First-principles data

compound	space group	system	method	remark	result	measured
ZnSc$_{2}$O$_{4}$	Fd$\bar{3}$m, cubic	-	MACE-MPA-0 (machine-learned potential)	-	longitudinal speed of sound in a polycrystal 7.691 km/s; transverse speed of sound in a polycrystal 4.060 km/s; elastic Debye temperature 586.3 K	-
SrIn2S4	Cccm	+3% shear strain between [010] and [100]	PW91	-	computed smallest direct gap 2.221 eV	-
Cs$_{7}$CrAs$_{4}$	Pmn2$_{1}$, orthorhombic	-	DFT-PBE	-	lattice constant a 10.97 Å; lattice constant b 13.02 Å; lattice constant c 8.892 Å	-
anduoite (ruthenium diarsenide)	-	-	DFT (LDA)	-	volume 16.3 Å³ per atom	volume 16.61 Å³/atom (diffraction)
MgSnO$_{3}$ (magnesium metastannate)	Cm, monoclinic	-	DFT-PBE	-	volume 12.2 Å³ per atom	-
InB$_{3}$P$_{4}$	P$\bar{4}$3m, cubic	uniaxially strained by +2.4% along [111]	DFT-PBE	-	volume 15.2 Å³ per atom	-
YSc$_{2}$InN$_{4}$	P4/mmm, tetragonal	-	SevenNet-0 (machine-learned potential)	without LO-TO splitting	highest zone-center phonon frequency 477 cm⁻¹	-
MoReTe$_{4}$	P$\bar{6}$m2, hexagonal	P = 2 GPa	rVV10	-	change in volume -4.655 %	-
TaCuAl$_{2}$	I4/mmm, tetragonal	-	DFT-PBE	-	lowest optical phonon at the zone centre (negative if imaginary) -25.45 cm⁻¹	-
MoCo	Pm$\bar{3}$m, cubic	-	DFT (LDA)	not the ground state	volume 12.6 Å³ per atom	-
TmP	Fm-3m	-	DFT-PBEsol	not the ground state	computed band gap 0.00 eV	-
ordered Cd$_{0.6}$Zn$_{0.4}$Se	R3m, rhombohedral	(11$\bar{2}$0) biaxial strain, ε = +1.5%	SevenNet-0 (machine-learned potential)	-	energy relative to the unstrained cell 2.903 meV/atom; mean in-plane stress, positive in tension 1.125 GPa	-
t-barium tetrafluorostannate	-	uniaxial [110] strain of +3%, laterally clamped	PBE+D3(BJ)	-	lowest optical phonon at the zone centre (negative if imaginary) -32.94 cm⁻¹; mean electronic relative permittivity 3.093; long-wavelength refractive index (mean over directions) 1.759	-
MgHgZn$_{3}$S$_{5}$	R3m, rhombohedral	-	SevenNet-l3i5+D3(BJ) (machine-learned potential)	-	elastic constant C44 17.66 GPa	-
ScGa$_{2}$AlO$_{6}$	R3, rhombohedral	-	DFT-PBE	-	hole mass (harmonic mean over directions) 2.063 m_e	-
ordered Ga$_{0.5}$Al$_{0.5}$Sb	R3m, rhombohedral	-	MACE-MPA-0 (machine-learned potential)	-	volume 29.9 Å³ per atom	-
EuAgBi	P6$_{3}$/mmc, hexagonal	(0001) biaxial strain, ε = +3%	DFT-PBE	-	net magnetic moment 2.35 μB per atom	-
Nb$_{2}$WCrN$_{4}$	Amm2, orthorhombic	-	LAK	-	density of states within about 0.4 eV of the Fermi level 0.192 states/eV per atom; spin polarisation near the Fermi level 63.51 %; largest spin moment on one atom 2.396 μB	-
Y$_{2}$Sc$_{2}$InN$_{5}$	I4/mmm, tetragonal	-	DFT-PBE	-	lattice constant a 3.360 Å; lattice constant c 23.43 Å; density 5.683 g/cm³; mean distance to the nearest neighbour 2.285 Å	-
Se (selenium)	Pmc2$_{1}$, orthorhombic	P = 1.5 GPa	PBE+D2	doubtful	mean Fermi velocity 11.69 10⁵ m/s	-
YAlO$_{3}$ (yttrium orthoaluminate)	Imma, orthorhombic	-	DFT-PBEsol	-	bulk modulus 200 GPa	YAlO3 (GdFeO3-type perovskite, Pnma): bulk modulus 192 GPa (isothermal, from high-pressure compression)
CrNiTe$_{2}$	P$\bar{3}$m1, trigonal	uniaxially strained by +1.5% along [11$\bar{2}$0]	DFT-PBE	-	volume 20.8 Å³ per atom	-
MgZnO2	R-3m	-1.6% uniaxial strain along [1-100]	DFT-PBEsol	-	energy relative to the unstrained cell 2.020 meV/atom; uniaxial stress, positive in tension -4.084 GPa	-
CaCuOS	Cmcm, orthorhombic	-	revTPSS	-	density of states within about 0.2 eV of the Fermi level 0.580 states/eV per atom	-